DFT results

Sn4NiPd (R-3m), at the lattice parameters of CoNiSn4 / PET-OMat-S (machine-learned potential) (remark: without LO-TO splitting) / highest-frequency Γ mode without LO–TO splitting: 192 cm^-1
Ag2HgGeS3Te (Cm), +1.5% biaxial strain in the (001) plane / PBEsol (remark: without LO-TO splitting) / highest-frequency Γ mode without LO–TO splitting: 352 cm^-1
Na2YLiI5Br (P1) / r2SCAN (remark: without LO-TO splitting) / highest-frequency Γ mode without LO–TO splitting: 217 cm^-1
GaIr2Ti (Fm-3m) / PBEsol (remark: without LO-TO splitting) / highest-frequency Γ mode without LO–TO splitting: 232 cm^-1
ZnCa4O5 (I4), shear strain of +5.4% between the [001] and [110] directions / r2SCAN (remark: without LO-TO splitting) / highest-frequency Γ mode without LO–TO splitting: 453 cm^-1
K3PSe3S (Cm) / PBEsol (remark: without LO-TO splitting) / highest-frequency Γ mode without LO–TO splitting: 542 cm^-1
KCsSe (P4/nmm) / PBEsol (remark: without LO-TO splitting) / highest-frequency Γ mode without LO–TO splitting: 148 cm^-1
In4P2AsSb (P3m1) / PBEsol (remark: without LO-TO splitting) / highest-frequency Γ mode without LO–TO splitting: 310 cm^-1
Ag2LaKI6 (R3) / PBEsol (remark: without LO-TO splitting) / highest-frequency Γ mode without LO–TO splitting: 135 cm^-1
monoclinic HfO2 (P21/c) / r2SCAN (remark: without LO-TO splitting) / highest-frequency Γ mode without LO–TO splitting: 770 cm^-1; vs experiment: highest zone-centre phonon 773 cm⁻¹ (Raman scattering)
Ru3Nb2Ti (P4/mmm) / PET-OMat-S (machine-learned potential) (remark: without LO-TO splitting) / highest-frequency Γ mode without LO–TO splitting: 270 cm^-1
In2Al3N5 (R3m), at 10 GPa / r2SCAN (remark: without LO-TO splitting) / highest-frequency Γ mode without LO–TO splitting: 898 cm^-1
Al4Ir5Ge (P4/mmm), +2% [110] uniaxial strain, lateral dimensions fixed / MACE-MPA-0 (machine-learned potential) (remark: without LO-TO splitting) / highest-frequency Γ mode without LO–TO splitting: 378 cm^-1
PtLaGe3 (I4mm) / PET-OMat-S (machine-learned potential) (remark: without LO-TO splitting) / highest-frequency Γ mode without LO–TO splitting: 226 cm^-1
InGaBP3 (P63mc), -3% biaxial strain in the (0001) plane / r2SCAN (remark: without LO-TO splitting) / highest-frequency Γ mode without LO–TO splitting: 698 cm^-1
ordered Hf2In0.5Al0.5 (P-6m2) / LDA (remark: without LO-TO splitting) / highest-frequency Γ mode without LO–TO splitting: 286 cm^-1
Rb2ZnCl4 (I4/mmm) / AM05 (remark: without LO-TO splitting) / highest-frequency Γ mode without LO–TO splitting: 217 cm^-1
ScBa2O3 (Immm), +1.5% [001] uniaxial strain, lateral dimensions fixed / HSE06 (remark: without LO-TO splitting) / highest-frequency Γ mode without LO–TO splitting: 446 cm^-1
ZnPb3S3Te (R3m) / BLYP (remark: doubtful: it relaxed to a cell whose proportions differ from the given one's by over 8%; without LO-TO splitting) / highest-frequency Γ mode without LO–TO splitting: 256 cm^-1
TaNb3 (P2/m) / optB88-vdW (remark: without LO-TO splitting) / highest-frequency Γ mode without LO–TO splitting: 200 cm^-1
TlCdRhCl6 (P312), -0.5% biaxial strain in the (10-10) plane / HSE06 (remark: without LO-TO splitting) / highest-frequency Γ mode without LO–TO splitting: 318 cm^-1
ordered In0.5Al0.5Sb (R3m) / r2SCAN (remark: without LO-TO splitting) / highest-frequency Γ mode without LO–TO splitting: 319 cm^-1
BeZn4S3Te2 (R3m) / HSE06 (remark: without LO-TO splitting) / highest-frequency Γ mode without LO–TO splitting: 519 cm^-1
Ru3Si (Fm-3m) / PET-OMat-S (machine-learned potential) (remark: without LO-TO splitting) / highest-frequency Γ mode without LO–TO splitting: 229 cm^-1